Calculations on Ba2 Ga1 Ir1 in Pmmn, No. 59 with DFT-r2SCAN yield an average volume per atom of 32 A^3/atom.

With DFT-r2SCAN, we obtain for TiMo2B6 in R-3m an average volume per atom of 9 A^3/atom.

Calculations on Be2 Pd1 Pt1 in Fm3̄m, No. 225 with DFT-PBE yield an average volume per atom of 11 A^3/atom.

Calculations on C1 Li1 Sc1 in P4/nmm, No. 129 with DFT-r2SCAN yield an average volume per atom of 11 A^3/atom.

With DFT-r2SCAN, we obtain for O9 P3 Tl1 Zn1 in P6̄c2, No. 188 an average volume per atom of 14 A^3/atom. Experiment gives O9 P3 Tl1 Zn1 (Pbcm) a volume of 14.10 Å³/atom (diffraction).

With r2SCAN+rVV10, we obtain for Ca1 F6 Sn2 in P3, No. 143 an average volume per atom of 17 A^3/atom. When Ca1 F6 Sn2 (P-1) is measured, the volume is 16.73 Å³/atom (diffraction).

Calculations on Ca2 N4 Zr3 in R3̄m, No. 166 with DFT-r2SCAN yield an average volume per atom of 15 A^3/atom.

With DFT-r2SCAN, we obtain for HoNiIn2 in Cmcm an average volume per atom of 20 A^3/atom.